Computed values

1. gallium arsenide, (110) face, 10.2 Å thick: DFT (r2SCAN) E_vac − E_VBM 5.21 eV [measured: ionisation energy 5.47 eV (single crystal, (110) face, cleaved surface, photoelectric yield spectra)]
2. ε-Fe2N-type ditungsten carbide, carbon-site phosphorus (site 1 of 2), substitution level 1/9: DFT (PBE) length of lattice vector a 5.337 Å, lattice parameter c 4.788 Å, mean dopant-site bond length (CN = 6) 2.348 Å, relative change in volume per atom 4.021 %
3. antimony telluride [Pnma], two-dimensional crystal, N = 2 layers: DFT (LDA) E_vac − E_VBM 4.87 eV
4. MoFe2B4 [Immm], (001) face, 18.7 Å thick: DFT (PBEsol) surface energy per unit area 2.77 J/m²
5. Li2SiGeO5 [Cc]: SevenNet-0+D3(BJ) (machine-learned potential) formation enthalpy -2.32 eV/atom
6. CaPd2Ge2 [I4/mmm], germanium-site tin, substitution level 1/10: SevenNet-0 (machine-learned potential) substitution energy E_sub 0.20 eV
7. CaCu2O3 [Pmmn], copper-site lithium, substitution level 1/8: DFT (PBE) substitution energy E_sub -2.12 eV
8. ordered Hf0.5Zr3.5CN3 [Pm]: DFT (PBEsol) formation enthalpy -1.74 eV/atom
9. Ti2S2Se [P-3m1], two-dimensional crystal, N = 2 layers: DFT (LDA) E_vac − E_F 4.94 eV
10. CsCNS [Pnma], carbon-site boron, 25% B-doped: DFT (LDA) total magnetization of the cell 1 Bohr magnetons, maximum atom-resolved spin moment 0.585 Bohr magnetons
11. ordered Rb0.5K0.5Br0.5I0.5 [P4/mmm], (110) face, 10.6 Å thick: HSE03 E_vac − E_VBM 6.36 eV
12. CeZrO2S2 [R3m]: hybrid DFT (HSE06) theoretical E_g (direct) 2.330 eV
13. MgSn2O3 [P2_1/m], (010) face, 6.0 Å thick: DFT (LDA) electron affinity χ 3.44 eV
14. Hf2TiSnO8 [Immm]: DFT (PBE) theoretical band gap 1.92 eV
15. β-sodium borohydride [P4_2/nmc], (001) face, 11.6 Å thick: hybrid DFT (HSE06) theoretical E_g (direct) 6.919 eV
16. α-Ga2O3 [R-3c]: PBE+D3(BJ) theoretical E_g (direct) 2.938 eV [measured: smallest direct gap 5.3 eV (α (corundum))]
17. FeCoNi [P3m1], (11-20) face, 6.0 Å thick: DFT (PBE) E_vac − E_F 4.82 eV
18. LaPd2Si2 [I4/mmm], under +1.5% of biaxial strain in the (001) plane: rSCAN density of states within about 0.4 eV of the Fermi energy 0.486 states/eV per atom
19. Ta3Ag [Pm-3n], neutral tantalum-on-silver antisite, supercell of 32 atoms: DFT (PBEsol) average outward displacement of the defect's nearest neighbors -0.016 Å, largest displacement of a host atom 0.017 Å
20. Ga3Al2AsSb4 [Cm], (010) surface, 4.3 Å film: DFT (PBEsol) electron affinity χ 3.82 eV
21. Pd2Ni5 [C2/m]: MEAM (force field) shear modulus (VRH average) 70.35 GPa, Young's modulus (Voigt–Reuss–Hill average) 187.5 GPa
22. Fe4Pt2NiPdB4 [Amm2]: PET-OMat-S (machine-learned potential) shear modulus (VRH average) 57.07 GPa, Young's modulus (Voigt–Reuss–Hill average) 156.3 GPa, maximum zone-centre vibrational frequency of the computational cell 569.2 cm⁻¹
23. palladium diselenide [Pa-3], (010) face, 9.4 Å thick: SevenNet-l3i5 (machine-learned potential) surface energy per unit area 0.04 J/m²
24. SrPbGeO4 [P2_12_12_1]: hybrid DFT (HSE06) theoretical width of the largest electronic gap close to E_F 4.824 eV, theoretical energy of the lowest unoccupied state relative to the highest occupied state 4.824 eV
25. CdHgZnTe3 [Cm], (010) surface, 9.2 Å film: MACE-MPA-0 (machine-learned potential) surface energy per unit area 0.13 J/m²
26. zinc-blende GaSb [F-43m]: PET-OMAD-S (machine-learned potential) shear modulus (VRH average) 26.31 GPa, Young's modulus (Voigt–Reuss–Hill average) 66.75 GPa, single-crystal elastic constant C11 71.02 GPa, single-crystal elastic constant C12 36.55 GPa, single-crystal elastic constant C44 34.94 GPa, Poisson's ratio ν_H in the Hill approximation 0.268 [measured: shear modulus 34.2 GPa (isotropic average of measured elastic constants), Young's modulus 85 GPa (polycrystal, 298 K), C11 88.5 GPa (single crystal, 298 K, adiabatic), C12 40.33 GPa (single crystal, 293 K, ultrasonic), C44 43.2 GPa (cubic), Poisson's ratio 0.31 (zincblende)]
27. Al2PBi [R-3m], -1.2% biaxial strain in the (0001) plane: DFT (PBE) density of states within about 0.4 eV of the Fermi energy 0.375 states/eV per atom
28. AlGaB4N6 [Pm], Ge substituting for B (site 1 of 4), 1 in 8: DFT (LDA) (remark: doubtful) total magnetization of the cell 0.365 Bohr magnetons, maximum atom-resolved spin moment 0.039 Bohr magnetons
29. NbMoReS6 [Cm], two-dimensional crystal, number of layers: 1: PBE+D3(BJ) m_h* (harmonic average over directions) 2.880 m0
30. ilmenite-type MnSnO3 [R-3]: r²SCAN+rVV10 maximum atom-resolved spin moment 4.152 Bohr magnetons
31. A-type Eu2O3 [P-3m1]: SevenNet-0 (machine-learned potential) formation enthalpy -2.74 eV/atom [measured: Eu2O3 (Ia-3): formation enthalpy -1651.4 kJ/mol (298 K)]
32. Co2NiSi6 [P-3m1], cobalt-site iron, 12.5% Fe-doped: DFT (PBE) density of states within about 0.4 eV of the Fermi energy 0.275 states/eV per atom